{"formula": "SnZn3Sc2", "sg": "No. 69", "xc": "r²SCAN", "volume [Å³/atom]": 18.5}
{"formula": "PuYSrO6", "sg": "No. 163", "xc": "r²SCAN", "volume [Å³/atom]": 16.1}
{"formula": "InPd12Y3", "sg": "No. 123", "xc": "r²SCAN", "volume [Å³/atom]": 16.9}
{"formula": "CuPt3Pd4", "sg": "No. 12", "xc": "r²SCAN", "volume [Å³/atom]": 14.7}
{"formula": "Zn2AlAsO6", "sg": "C2/c", "xc": "r²SCAN", "volume [Å³/atom]": 10.1}
{"formula": "InMgSm", "sg": "No. 189", "expt.": "volume 26.23 Å³/atom (diffraction)", "xc": "r²SCAN", "volume [Å³/atom]": 26.4}
{"formula": "Al6NiLa", "sg": "No. 123", "xc": "r²SCAN", "volume [Å³/atom]": 18.6}
{"formula": "ZnPt9Cr2", "sg": "No. 123", "xc": "r²SCAN", "volume [Å³/atom]": 14.8}
{"formula": "NaPd4As3", "sg": "Imm2", "xc": "r²SCAN", "volume [Å³/atom]": 17.8}
{"formula": "In2ZnCl8", "sg": "No. 12", "xc": "r²SCAN+rVV10", "volume [Å³/atom]": 24.8}
{"formula": "Tl6I5F", "sg": "C2/m", "xc": "r²SCAN+rVV10", "volume [Å³/atom]": 36.6}
{"formula": "MnBiTlBr6", "sg": "No. 163", "xc": "r²SCAN+U+rVV10", "volume [Å³/atom]": 34.5}
{"formula": "Zr4CoPdP2", "sg": "Pm", "xc": "r²SCAN", "volume [Å³/atom]": 17.5}
{"formula": "V2FePt2", "sg": "C2/m", "xc": "r²SCAN", "volume [Å³/atom]": 14.1}
{"formula": "Pt2PdB2", "sg": "No. 9", "xc": "r²SCAN", "volume [Å³/atom]": 12.2}
{"formula": "Rh2MoV", "sg": "No. 65", "xc": "r²SCAN", "volume [Å³/atom]": 14.0}
{"formula": "Zn2KAsH2", "sg": "No. 11", "xc": "r²SCAN", "volume [Å³/atom]": 19.6}
{"formula": "WInSr2O6", "sg": "No. 14", "xc": "r²SCAN+U", "volume [Å³/atom]": 13.3}
{"formula": "NH4B6PO10(OH)4·H2O", "sg": "No. 2", "expt.": "volume 9.69 Å³/atom (295 K, diffraction)", "xc": "r²SCAN+rVV10", "volume [Å³/atom]": 9.1}
{"formula": "Zr3MnSi2", "sg": "Pnma", "xc": "r²SCAN", "volume [Å³/atom]": 18.0}
{"formula": "InCeBa3S6", "sg": "No. 167", "xc": "r²SCAN+rVV10", "volume [Å³/atom]": 27.1}
{"formula": "Y2EuS3", "sg": "No. 164", "xc": "r²SCAN", "volume [Å³/atom]": 22.3}
{"formula": "Hg3(PO4)Cl", "sg": "P213", "expt.": "volume 15.83 Å³/atom (diffraction)", "xc": "r²SCAN", "volume [Å³/atom]": 16.2}
{"formula": "C18H16N2S3", "sg": "No. 15", "xc": "r²SCAN+rVV10", "volume [Å³/atom]": 10.0}